Calculated properties

rock salt potassium iodide, after r2SCAN+rVV10 structural relaxation by HSE06 hybrid DFT (remark: on the structure from r²SCAN+rVV10) => clamped-ion dielectric permittivity ε(∞) 2.76; vs expt.: electronic permittivity 2.7
ZnSe (zinc selenide) by vdW-DF2 => cell volume per atom 25.6 Å3/atom; vs expt.: volume 22.76 Å³/atom (diffraction)